We ran DFT-PBEsol on WC-type chromium monocarbide (under biaxial strain of -3% in the (0001) plane) and found that its a is 2.592 Å, its unit-cell parameter c is 2.644 Å, its calculated density is 6.908 g cm⁻³, its average nearest-neighbor distance ⟨dNN⟩ is 1.997 Å, its minimum first-shell distance around Cr is 1.997 Å and its d_max from Cr to its first coordination shell is 1.997 Å.
When rhombohedral Hf2Zr3N5 [R-3m] (uniaxial strain ∥ [1-100]: +1.2%) is calculated with DFT-PBEsol, the a is 3.224 Å, the unit-cell parameter c is 39.22 Å, the calculated density is 9.963 g cm⁻³, the average nearest-neighbor distance ⟨dNN⟩ is 2.249 Å, the minimum first-shell distance around N is 2.230 Å and the d_max from N to its first coordination shell is 2.311 Å.
When monoclinic K3NiO3 [C2/m] is calculated with PBE+U, the a is 7.205 Å, the cell parameter along the b axis is 11.09 Å, the unit-cell parameter c is 6.489 Å and the conventional-cell β is 101.6 °.
We ran DFT-PBEsol on rhombohedral Ga4PAs3 [R3m] and found that its a is 3.963 Å, its unit-cell parameter c is 38.82 Å, its calculated density is 5.043 g cm⁻³ and its average nearest-neighbor distance ⟨dNN⟩ is 2.412 Å.
In the lab, BiSeI (Pnma) shows a = 8.707, b = 4.22, c = 10.584 Å (on the paper's own axes). In the lab, unstrained BiSeI (Pnma) shows a density of 7.16 g/cm³ (298 K, X-ray). We ran PBE+D3(BJ) on BiSeI [Pnma] (-0.8% uniaxial strain along [010]) and found that its a is 8.664 Å, its cell parameter along the b axis is 4.175 Å, its unit-cell parameter c is 10.56 Å, its calculated density is 7.215 g cm⁻³, its average nearest-neighbor distance ⟨dNN⟩ is 2.920 Å and its minimum first-shell distance around Bi is 2.756 Å.
When trigonal LaAgZnAs2 [P3m1] is calculated with DFT-PBEsol, the a is 4.289 Å, the unit-cell parameter c is 6.904 Å, the calculated density is 6.974 g cm⁻³, the average nearest-neighbor distance ⟨dNN⟩ is 2.667 Å, the minimum first-shell distance around As is 2.573 Å and the d_max from As to its first coordination shell is 2.670 Å.
When monoclinic GeC3O8 [C2] (under biaxial strain of +4.5% in the (001) plane) is calculated with DFT-r2SCAN, the a is 6.186 Å, the cell parameter along the b axis is 6.172 Å, the unit-cell parameter c is 5.894 Å, the calculated density is 3.492 g cm⁻³, the average nearest-neighbor distance ⟨dNN⟩ is 1.397 Å and the minimum first-shell distance around C is 1.359 Å.
When Mo2S3Se [Pmm2] (+3.6% biaxial strain in the (010) plane) is calculated with PBE+D3(BJ), the a is 3.294 Å, the cell parameter along the b axis is 12.12 Å, the unit-cell parameter c is 5.702 Å, the calculated density is 5.357 g cm⁻³, the average nearest-neighbor distance ⟨dNN⟩ is 2.445 Å and the minimum first-shell distance around Mo is 2.411 Å.